Computed values

* Cr3MoO12 [I4mm]: DFT-LDA calculated electronic band gap 0.00 eV
* Mn3Te4 [#166]: DFT (PBE) density of states within about 0.2 eV of the Fermi energy 0.690 states/eV per atom, spin polarization near EF 27.56 %, largest atomic spin magnetic moment 3.717 μB
* TaLi2SbO6 [#83]: DFT (PBE) lowest q = 0 optical phonon frequency ν_opt (minus sign if imaginary) -184.1 cm^-1, average ε∞ 4.593, n_avg (long-wavelength limit, mean over directions) 2.143, refractive index difference ne − no 0.008
* HfLaNO2 [#51], pressurized to 9 GPa: DFT (PBE) calculated minimum vertical band gap 1.230 eV [observed: HfLaNO2 (Pnma) at ambient pressure: band gap 3.35 eV]
* Rb2ZnCuCl6 [P-3m1]: SevenNet-l3i5 (machine-learned potential) volume per atom 26.4 Å³ per atom
* ordered Mg0.6Zn0.4O [#139]: DFT-LDA volume per atom 9.4 Å³ per atom
* Sn2W [#181]: DFT (PBE) volume per atom 19.8 Å³ per atom
* Ti2Ga2SnGe [P4mm]: DFT (PBE) calculated electronic band gap 0.00 eV
* SnCu2Ag [#187]: rSCAN density of states within about 0.2 eV of the Fermi energy 0.395 states/eV per atom, average Fermi velocity 9.919 10⁵ m/s
* Ta3Si5 [#123]: PET-OMat-S (machine-learned potential) (remark: without LO-TO splitting) highest phonon wavenumber at q = 0 (without LO–TO splitting) 349 cm^-1
* Co2PAs2Cl [#4]: DFT (PBEsol) enthalpy of formation -0.34 eV/atom
* Bi2SnTe4 [#119]: PET-OMat-S (machine-learned potential) volume per atom 36.1 Å³ per atom
* Co2Mn2N [#65], shear strain of +1.5% between the [010] and [100] directions: DFT (PBEsol) largest atomic spin magnetic moment 2.068 μB
* strontium titanate [#99], pressurized to 1.5 GPa: DFT (PBEsol) volume per atom 11.7 Å³ per atom [observed: SrTiO3 (Pm-3m) at ambient pressure: volume 11.91 Å³/atom (diffraction)]
* Cu3AuMg2 [#166], ε_biax = +1.5% in the (0001) plane: EAM (force field) strain energy per atom 2.721 meV atom⁻¹, ⟨σ∥⟩ (tension positive) 1.741 GPa
* Ni3Co3Mn2 [#115]: PET-OMat-S (machine-learned potential) C44 133.0 GPa
* ordered Si0.5Ge2.5N4 [#6], +1.5% biaxial strain in (001), no Poisson relaxation: r2SCAN meta-GGA effective mass of electrons 0.27 m_e
* WN2 [P63/mmc]: PBE0 calculated electronic band gap 2.61 eV
* Ti2WTa4C7 [#8], ε_biax = -2.4% in the (001) plane: DFT (PBE) volume per atom 10.5 Å³ per atom
* Zn2CdMg3O6 [#8], uniaxial ε_[010] = +3%, ε⊥ = 0: DFT (PBEsol) (remark: doubtful: the differences between the cells may be largely numerical noise or rounding) mh* (harmonic average over directions) 0.918 m_e
* dhcp Pd [P63/mmc], started as P63/mmc: DFT (PBEsol) calculated electronic band gap 0.00 eV [observed: Pd (phase not stated): band gap 0 eV (a metal, no gap)]
* SnSiO4 [Cmmm], +2.4% biaxial strain in the (001) plane, other dimensions held: DFT (PBE) strain energy per atom 15.48 meV atom⁻¹, ⟨σ∥⟩ (tension positive) 9.924 GPa
* PdNi4 [#71]: PET-OMat-S (machine-learned potential) enthalpy of formation 0.03 eV/atom
* ordered MgS0.6Se0.4 [#8]: DFT (PBEsol) average of the 4 shortest interatomic distances from the Mg site 2.497 Å
* lead metastannate [#221], pressurized to 5 GPa: DFT-LDA lattice constant a 3.999 Å, density 9.708 g/cm3, average nearest-neighbor distance 2.165 Å [observed: PbSnO3 (phase not stated) at ambient pressure: density 8.1 g/cm³]
* Sn2CSi5 [Cmm2], -3% uniaxial strain along [100]: PET-OMAD-S (machine-learned potential) volume per atom 20.0 Å³ per atom
* BaSrHf2O6 [P4/mmm], -1% uniaxial strain along [001]: SCAN volume per atom 13.9 Å³ per atom
* NbHfN2 [#123]: DFT (PBEsol) density 11.39 g/cm3, average nearest-neighbor distance 2.190 Å, lattice constant a 3.136 Å, unit-cell parameter c 13.31 Å, average of the 6 shortest interatomic distances from the Nb site 2.212 Å
* Ni4Co2FeMn [#115]: DFT (PBE) density of states within about 0.2 eV of the Fermi energy 0.962 states/eV per atom, spin polarization near EF -25.02 %, largest atomic spin magnetic moment 3.061 μB
* W2Se3Te, sheet: DFT (PBE) effective mass of electrons 0.42 m_e
* ordered W0.75Mo0.25Se2 [#25]: PBE+D3(BJ) d_max from W to its first coordination shell 2.536 Å
* copper indium diselenide [#194]: DFT (PBE) Hill shear modulus 10.06 GPa, Young's modulus E in the Hill approximation 28.07 GPa, C11 51.11 GPa, C12 26.64 GPa, C13 35.45 GPa, C33 158.7 GPa [observed: CuInSe2 (I-42d): shear modulus 21.81 GPa (polycrystal, 295 K, from pulse-echo speeds of sound); CuInSe2 (chalcopyrite, I-42d): Young's modulus 68.8 GPa (ultrasound)]